Calculated properties

Compound, Space group, Case, Functional, Remark, Result, lab value
Si2CGe(11-20) surface, "R3m, #160", 10.1 Å thick layer, optB86b-vdW, -, average DOS within approximately ±0.2 eV of the Fermi level 0.296 states/eV per atom, -
ZrTe2, "P-3m1, #164", "isolated sheet, 2-layer slab", LDA (VWN), -, average DOS within approximately ±0.2 eV of the Fermi level 0.330 states/eV per atom, -
ZrNbZn2, "Amm2, #38", -, r²SCAN, -, average DOS within approximately ±0.2 eV of the Fermi level 0.973 states/eV per atom; mean Fermi velocity ⟨v_F⟩ 3.038 10⁵ m/s, -
ordered Hf0.8Ti0.2C(100) surface, "C2/m, #12", 13.9 Å thick layer, GGA-PBE, -, average DOS within approximately ±0.2 eV of the Fermi level 0.343 states/eV per atom, -
hcp Ru, P63/mmc, "(11-20) surface, 9.5 Å film", PW91, -, average DOS within approximately ±0.2 eV of the Fermi level 1.444 states/eV per atom, -
HfTiN, "Pmn2_1, #31", -, AM05, -, average DOS within approximately ±0.2 eV of the Fermi level 0.448 states/eV per atom, -
TlGaPAs, "P3m1, #156", -, LDA, doubtful, average DOS within approximately ±0.2 eV of the Fermi level 0.047 states/eV per atom, -
1T-TiTe2, P-3m1, "sheet, 2 layers", LDA, -, average DOS within approximately ±0.2 eV of the Fermi level 0.466 states/eV per atom, -
Ni3Sn4(110) surface, "C2/m, #12", 7.7 Å thick layer, r²SCAN, -, average DOS within approximately ±0.2 eV of the Fermi level 0.635 states/eV per atom, -
FeNiSi4(11-20) surface, "R-3m, #166", 7.6 Å thick layer, GGA-PBEsol, doubtful, average DOS within approximately ±0.2 eV of the Fermi level 0.688 states/eV per atom, -
1T-TaS2, "P-3m1, #164", "isolated sheet, 3-layer slab", revPBE, -, average DOS within approximately ±0.2 eV of the Fermi level 0.484 states/eV per atom, -
D022 CrNi3(100) surface, -, 6.9 Å thick layer, GGA-PBE, not the ground state, average DOS within approximately ±0.2 eV of the Fermi level 1.260 states/eV per atom; spin polarization near the Fermi level 21.07 %; largest atomic spin magnetic moment 2.897 μ_B, -
MoN(11-20) surface, "P6_3/mmc, #194", 5.7 Å thick layer, GGA-PBE, -, average DOS within approximately ±0.2 eV of the Fermi level 0.566 states/eV per atom, -
W3Ge2Si4, Fmm2, "(010) surface, 6.9 Å film", GGA-PBE, -, average DOS within approximately ±0.2 eV of the Fermi level 0.710 states/eV per atom, -
L10 NiPt, -, -, GGA-PBE, -, average DOS within approximately ±0.2 eV of the Fermi level 1.446 states/eV per atom; spin polarization near the Fermi level -55.41 %; largest atomic spin magnetic moment 0.747 μ_B, "Ni0.5Pt0.5 (alloy, Fm-3m): ordered moment = 0.28 μB (for Ni, magnetic diffuse neutron scattering)"
B2 FeAl, -, -, MS2, -, average DOS within approximately ±0.2 eV of the Fermi level 1.040 states/eV per atom; mean Fermi velocity ⟨v_F⟩ 3.268 10⁵ m/s; spin polarization near the Fermi level -71.56 %; largest atomic spin magnetic moment 0.572 μ_B, ordered moment = 0 μB (for Fe)
α-MoSi2, -, -, GGA-PBE, -, average DOS within approximately ±0.2 eV of the Fermi level 0.085 states/eV per atom, -
AuBi2, -, "(111)-oriented slab, approximately 8 Å thick, with Ag on the outermost Bi sites", LDA, -, average DOS within approximately ±0.2 eV of the Fermi level 0.468 states/eV per atom, -
NiPdGe2, Pmn21, "(100) surface, 7.1 Å film", GGA-PBE, -, average DOS within approximately ±0.2 eV of the Fermi level 0.445 states/eV per atom, -
TiCu(11-20) surface, "P-6m2, #187", 6.8 Å thick layer, GGA-PBE, -, average DOS within approximately ±0.2 eV of the Fermi level 1.288 states/eV per atom, -
delta′-NbN, -, -, GGA-PBEsol, -, average DOS within approximately ±0.2 eV of the Fermi level 0.204 states/eV per atom; mean Fermi velocity ⟨v_F⟩ 4.724 10⁵ m/s, -
CoPd(11-20) surface, "P-6m2, #187", 5.3 Å thick layer, GGA-PBE, -, average DOS within approximately ±0.2 eV of the Fermi level 1.340 states/eV per atom; spin polarization near the Fermi level -78.99 %; largest atomic spin magnetic moment 2.061 μ_B, -
PtPdSi2(010) surface, "Pmc2_1, #26", 18.0 Å thick layer, r²SCAN, -, average DOS within approximately ±0.2 eV of the Fermi level 0.402 states/eV per atom, -
Ni2Cu3, -, "(001) film, about 12 Å thick ({110} on the underlying cubic axes), with Rh for the outermost Cu", GGA-PBE, -, average DOS within approximately ±0.2 eV of the Fermi level 1.192 states/eV per atom; spin polarization near the Fermi level -22.50 %; largest atomic spin magnetic moment 0.533 μ_B, -